Calculated properties

Calculations on Ag5Cu3 (Amm2) (+1.6% uniaxial strain along [010], other dimensions held) with DFT (PBEsol) yield a density of states N(E) averaged over approximately E_F ± 0.2 eV of 0.267 states/eV per atom and an axial stress under uniaxial loading (tensile positive) of 2.829 GPa.
With SevenNet-l3i5 (machine-learned potential), we obtain for In₆AlAs₆Bi (No. 160) an incompressibility of 47 GPa.
Calculations on Ag4Pt3 (Imm2) with DFT (PBEsol) yield a density of states N(E) averaged over approximately E_F ± 0.2 eV of 0.602 states/eV per atom.
Calculations on MnAgS₂ (No. 160) with OFR2 yield a density of states N(E) averaged over approximately E_F ± 0.2 eV of 0.405 states/eV per atom, a mean magnitude of the group velocity on the Fermi surface of 2.949 10⁵ m/s, a spin polarisation of the electronic states near the Fermi level of -49.86 % and a largest on-site spin moment of 2.080 Bohr magnetons.
Calculations on WNiSe₄ (No. 13) (-1.5% uniaxial strain along [100]) with r2SCAN meta-GGA yield a density of states N(E) averaged over approximately E_F ± 0.4 eV of 0.627 states/eV per atom, a strain energy E_s of 1.077 meV per atom and an axial stress under uniaxial loading (tensile positive) of -1.150 GPa.
Calculations on CsCl-type strontium monoxide with r²SCANh yield a calculated direct gap E_g,dir of 4.144 eV. In the lab, SrO (NaCl type, Fm-3m) shows a smallest direct gap of 5.79 eV (single crystal, 2 K, direct gap at X point).
Calculations on Cd₅S₂Se₂Te (No. 1) (Cm order with 47% unlike pairs) with r2SCAN meta-GGA (remark: doubtful: this method may have relaxed the cell to another structure than the given one) yield a density of states N(E) averaged over approximately E_F ± 0.4 eV of 0.095 states/eV per atom and an energy relative to the C2/m ordering of 0.138 meV per atom.
Calculations on AgCo4NiGa2 (R-3m) with PBEsol+DMFT yield a largest screened d-shell local moment in the paramagnetic phase of 0.643 Bohr magnetons, a largest instantaneous d-electron local moment of 1.516 Bohr magnetons and a quasiparticle mass enhancement of 2.132.
With r2SCAN meta-GGA, we obtain for ZnHg₄Se₄Te (No. 44) (-1% biaxial strain in the (001) plane) a strain energy E_s of 0.840 meV per atom and an average in-plane normal stress (+ tensile, − compressive) of -0.448 GPa.
With DFT (PBEsol), we obtain for Ag₅Pt (No. 189) an E_form of 0.01 eV per atom.
Calculations on As₂SSe₂ (No. 12) (at 1 GPa) with r²SCAN+D3(BJ) yield an electron band mass of 0.16 m_0.
With HSE06 hybrid DFT, we obtain for Sr₃BaO₈ (No. 69) (-1% uniaxial strain along [001]) a lattice constant a of 8.577 Å, a b-axis lattice constant of 8.980 Å, a unit-cell edge length c of 9.903 Å, a crystallographic density D_x of 4.600 g/cm3, an average distance from each atom to its closest neighbor of 1.846 Å and a shortest bond length from Sr to its first coordination sphere of 2.521 Å.
Calculations on V₂HfC₂ (No. 71) with PBEsol+DMFT yield a largest screened d-shell local moment in the paramagnetic phase of 0.097 Bohr magnetons, a largest instantaneous d-electron local moment of 1.747 Bohr magnetons and a quasiparticle mass enhancement of 1.161.
Calculations on CoRhSr₂Si₂ (No. 115) (+2.4% biaxial strain in the (001) plane) with PET-OMat-S (machine-learned potential) yield a volume per atom of 24.0 A^3/atom.
With r2SCAN meta-GGA, we obtain for CaBaGeS₄ (No. 11) a calculated band-gap energy of 2.86 eV.
Calculations on GaNbO4 (Pnc2) with DFT (PBEsol) yield a hole effective mass m_h* harmonically averaged over directions of 2.075 m_0, a modulus of rigidity (Hill average) of 69.29 GPa, an isotropic Young's modulus in the Voigt–Reuss–Hill (VRH) scheme of 185.2 GPa, a Poisson's ratio from the Hill-averaged bulk and shear moduli of 0.337 and a longitudinal wave velocity of the polycrystalline aggregate of 6.902 km s⁻¹.
With MACE-MPA-0 (machine-learned potential), we obtain for Pb2HgSSe2 (Cmc21) a volume per atom of 29.2 A^3/atom.
With r²SCAN+D3(BJ), we obtain for C₆H₆In₂F₂O₄ (No. 2) an E_form of -0.75 eV per atom.
With r2SCAN meta-GGA, we obtain for Fe₂Ca₃O₅I₂ (No. 139) a spin polarisation of the electronic states near the Fermi level of -57.13 % and a largest on-site spin moment of 3.964 Bohr magnetons.
With vdW-DF2, we obtain for Rh₂MnS₄ (No. 227) a volume per atom of 19.3 A^3/atom.
With EAM (force field), we obtain for B2 CoFe (Pm-3m) (+1.6% uniaxial strain along [001]) a volume per atom of 11.4 A^3/atom. Experiment gives unstrained CoFe (Pm-3m) a volume of 11.66 Å³/atom (diffraction).
With DFT (PBEsol), we obtain for CsSmSe₂ (No. 166) a density of states N(E) averaged over approximately E_F ± 0.2 eV of 2.291 states/eV per atom, a mean magnitude of the group velocity on the Fermi surface of 0.509 10⁵ m/s, a spin polarisation of the electronic states near the Fermi level of 99.99 %, a modulus of rigidity (Hill average) of 15.54 GPa, an isotropic Young's modulus in the Voigt–Reuss–Hill (VRH) scheme of 40.25 GPa and a C11 of 50.96 GPa.
Calculations on Nb2TiCrN4 (Imma) with DFT (PBEsol) yield a density of states N(E) averaged over approximately E_F ± 0.4 eV of 0.561 states/eV per atom, a spin polarisation of the electronic states near the Fermi level of 21.08 % and a largest on-site spin moment of 2.128 Bohr magnetons.
Calculations on VTlF₈ (No. 38) with HSE06 hybrid DFT yield a crystallographic density D_x of 4.955 g/cm3, an average distance from each atom to its closest neighbor of 1.900 Å, a lattice constant a of 7.022 Å, a b-axis lattice constant of 6.259 Å, a unit-cell edge length c of 6.212 Å and a mean V-site bond distance (CN = 6) of 1.791 Å.